Computed values

Task: estimate the GGA-PBE result for ordered Hf0.5Zr0.25Ti0.25O2 [Cmm2] (-1% [100] uniaxial strain) (remark: doubtful).
Answer: CBM effective mass 1.52 mₑ

Q: What does r2SCAN+rVV10 give for Cd2PbZnO4 [Amm2] (at 6 GPa)?
A: The D(E) averaged from about 0.2 eV below to about 0.2 eV above EF is 0.095 states/eV per atom.

Task: estimate the GGA-PBEsol result for ordered Cd0.75Zn0.25Se [Pc].
Answer: CBM effective mass 0.06 mₑ

Q: What does GGA-PBEsol give for layered alpha-lithium aluminium oxide?
A: The unit-cell edge length a is 2.802 Å, the c lattice constant is 14.19 Å, the mass per unit volume is 3.403 g/cc and the ⟨dNN⟩ is 1.961 Å.
Experiment gives it a = 2.799, c = 14.18 Å and a density of 3.401 g/cm³ (α).

Q: What does MACE-MPA-0 (machine-learned potential) give for In3GaAl3As7 [R3m]?
A: The elastic stiffness coefficient c44 is 21.35 GPa.

Q: What does GGA-PBEsol give for ordered AlSb0.25P0.25As0.5 [Pm]?
A: The compression modulus is 69 GPa.

Q: What does GGA-PBEsol give for BiSi3 [Im-3m] (+2% biaxial strain in the (001) plane) (remark: doubtful)?
A: The average band velocity magnitude at EF is 8.823 10⁵ m/s.

Q: What does r2SCAN+D3(BJ) give for NaSr2LaTi4O12 [P-42m] (+0.8% biaxial strain in the (001) plane)?
A: The mean atomic volume is 12 Å³ per atom.

Q: What does GGA-PBEsol give for YSc2In2N5 [R3m] (R3m configuration, 12% heteroatomic pairs)?
A: The hole effective mass mh* harmonically averaged over directions is 0.480 mₑ and the configurational energy relative to the ordered R-3m structure containing 0% unlike pairs is 4.676 meV/atom.

Task: estimate the WC result for Sc2Ga [P63/mmc].
Answer: D(E) averaged from about 0.2 eV below to about 0.2 eV above EF 1.417 states/eV per atom

Task: estimate the GGA-PBEsol result for ZnGeN2 (zinc germanium dinitride) [R3m] (remark: without LO-TO splitting).
Answer: highest-frequency Γ mode without LO–TO splitting 766 cm⁻¹
When ZnGeN2 (Pna21) is measured, the highest zone-centre phonon is 785.9 cm⁻¹ (single crystal, polarized micro-Raman).

Q: What does DFT-LDA give for Ba3Ti2SnO9 [Cmmm] (at 10 GPa)?
A: The hole effective mass mh* harmonically averaged over directions is 1.095 mₑ.